First-principles data

BiSbV2O8 (P2) (biaxially strained by +4.5% in the (100) plane) was studied in WC, where its calculated direct band gap equals 2.408 eV.
Sr4SbTe2Cl (I4/mmm) was studied in r2SCAN50, where its calculated direct band gap equals 3.789 eV.
monoclinic hafnia (P2_1/c) was studied in HSE06, where its calculated direct band gap equals 5.739 eV. In the lab, it shows a smallest direct gap of 5.61 eV (monoclinic, powder, 300 K, diffuse reflectance).
Within HSE06, In2Al2As3Sb (R3m) ([1-100] axis strained uniaxially by +1%) is found to have a calculated direct band gap of 0.173 eV.
Within M06-SX, sulfur mononitride (P2_1/c) (under 1.5 GPa pressure) (remark: doubtful: a label or description may not fit the structure that was computed) is found to have a calculated direct band gap of 3.797 eV.
Within r2SCAN, moganite (silicon dioxide) (C2/c) (biaxially strained by -1.5% in the (100) plane) is found to have a calculated direct band gap of 6.817 eV. Experimentally, unstrained SiO2 (P42/mnm) has an optical gap of 8.75 eV (single crystal, 290 K, optical absorption threshold).
Within HISS+SOC, chalcopyrite copper gallium disulfide (I-42d) ([110] axis strained uniaxially by -2%) is found to have a calculated direct band gap of 2.913 eV, a strain-induced change in total energy of 2.543 meV per atom and a σ (uniaxial, tension positive) of -2.190 GPa. As measured, unstrained CuGaS2 (chalcopyrite, I-42d) has a band gap of 2.38 eV (298 K).
Zr2SnPtSe8 (P3m1) was studied in HSE06+D3(BJ), where its calculated direct band gap equals 1.451 eV.
SrCaMgPSb (Cmc2_1) was studied in HSE06, where its calculated direct band gap equals 1.679 eV.
Within rVV10, NbOCl2Br (C2/m) (at 4 GPa) is found to have a calculated direct band gap of 2.014 eV.
alpha-GeTe (R3m) was studied in AM05, where its calculated direct band gap equals 0.536 eV.
Within DSH, K2TlCl3 (Immm) (+1.5% biaxial strain in the (100) plane) is found to have a calculated direct band gap of 6.662 eV.
CsAgF2 (R-3m) (on the lattice of RbAgF2) was studied in PBEsol, where its calculated direct band gap equals 3.816 eV.
LuBiO3 (R-3) (under 4 GPa pressure) was studied in HSE06, where its calculated direct band gap equals 3.620 eV.
Within AM05, LaGaSe2 (Pmn2_1) is found to have a calculated direct band gap of 1.545 eV.
Within HSE06, Hf2Sn2PtS10 (P-3m1) is found to have a calculated direct band gap of 2.215 eV and a directional harmonic mean hole mass ⟨1/mh*⟩⁻¹ of 2.695 m0.